Calculated properties

| Compound | Space group | Case | Method | Remark | Result | experiment |
|---|---|---|---|---|---|---|
| VCr2O6 | P42/mnm | (001) surface, 4.3 Å film | rSCAN | - | ionization energy 5.05 eV | - |
| silicon(110) slab | C2/m, No. 12 | film thickness: 6.5 Å, termination: H | DFT-LDA | - | ionization energy 5.17 eV | - |
| CsCl-type LiAg(110) slab | Pm-3m, No. 221 | film thickness 6.7 Å | SevenNet-0 (machine-learned potential) | - | surface energy 0.54 J/m2 | - |
| InGaAlP3(010) slab | Cm, No. 8 | film thickness 7.9 Å | DFT (PBEsol) | - | theoretical band gap 1.28 eV | - |
| Si2GeSn | P3m1, No. 156 | neutral tin vacancy, 36-atom supercell, referenced to the pure elements | r2SCAN meta-GGA | - | formation energy 2.96 eV | - |
| HfZr2N3(001) slab | Immm, No. 71 | film thickness 4.9 Å | DFT (PBE) | - | mean distance to the nearest neighbour 2.218 Å; distance between the film's outermost nuclei 3.055 Å; shortest distance between two atoms 2.210 Å | - |
| RuCuAl4 | R-3m, No. 166 | neutral ruthenium vacancy, 24-site supercell | DFT-LDA | - | density of states within about 0.4 eV of the Fermi level 0.383 states/eV per atom | - |
| FeCoN | Pmn2_1, No. 31 | - | DFT (PBE) | - | net magnetic moment 0.41 μB/atom | - |
| TiTaAl6 | P4/mmm, No. 123 | scandium dopant on a titanium site, biaxial ε∥ = +1% on (001), doping level 1/4 | PET-OMAD-S (machine-learned potential) | - | substitution energy 0.12 eV | - |
| xenotime yttrium phosphate(110) slab | - | film thickness 7.3 Å | r²SCAN+rVV10 | - | surface energy 1.24 J/m2 | - |
| zirconia(010) slab | Pnma, No. 62 | film thickness 6.8 Å | PBE0@PBE | - | theoretical smallest direct gap 6.105 eV | bulk ZrO2 (monoclinic, P21/c): smallest direct gap = 5.3 eV (electron energy loss spectroscopy) |
| PdNiSi(10-10) slab | P-62m, No. 189 | film thickness 21.3 Å | DFT (PBEsol) | - | density of states within about 0.2 eV of the Fermi level 0.286 states/eV per atom | - |
| monoclinic InGaO3 | - | - | HSE06@PBE | - | theoretical band gap 3.11 eV | band gap = 3.3 eV (β-Ga2O3 type, approximate) |
| Na3Hg | I4/mmm, No. 139 | - | DFT (PBEsol) | - | lattice constant a 5.386 Å; lattice constant c 7.573 Å | - |
| Bi2VAsO8 | C2, No. 5 | silicon dopant on a bismuth site (site 2 of 2), 1 out of 4 | DFT (PBEsol) | doubtful: it includes the strain energy of another functional's geometry | substitution energy -0.24 eV | - |
| Zr3Cu4Pb2 | P-62m, No. 189 | - | optB88-vdW | - | formation energy -0.05 eV/atom | - |
| InAlSb2 | P3m1 | Si substituting for Sb (site 5 of 6), 1 in 18 | DFT (PBEsol) | - | lattice constant a 4.463 Å; lattice constant c 21.84 Å; mean distance from the doped site to its 4 nearest neighbours 2.515 Å; change in volume per atom -1.539 % | - |
| MoW2O9 | Cmmm, No. 65 | - | HSE03 | doubtful: it includes the strain energy of another functional's geometry | energy of mixing from WO3 and MoO3 in the P6/mmm structure 1.129 meV/atom | - |
| LaNiGa2 | Cmmm, No. 65 | - | DFT (PBE) | - | volume 20.1 Å³/atom | - |
| CoPtCu | P3m1, No. 156 | - | SevenNet-l3i5 (machine-learned potential) | - | lowest optical phonon at the zone centre (negative if imaginary) 74.70 cm⁻¹ | - |
| TaWMoRu | F-43m, No. 216 | neutral ruthenium-on-molybdenum antisite defect, 32-atom supercell, referenced to the pure elements | PET-OMat-S (machine-learned potential) | - | formation energy 0.34 eV | - |
| WMoGe2Si2 | C2/m, No. 12 | - | rev-vdW-DF2 | doubtful: it includes the strain energy of another functional's geometry | formation energy -0.10 eV/atom | - |
| TaMoN2 | P-3m1, No. 164 | neutral tantalum-on-molybdenum antisite defect, 36-site supercell | DFT (PBEsol) | - | mean outward shift of the defect site's first shell of neighbours -0.002 Å; largest shift of a host atom 0.034 Å | - |
| MgY2Ge2 | P4/mbm, No. 127 | - | DFT (PBE) | - | formation energy -0.78 eV/atom | - |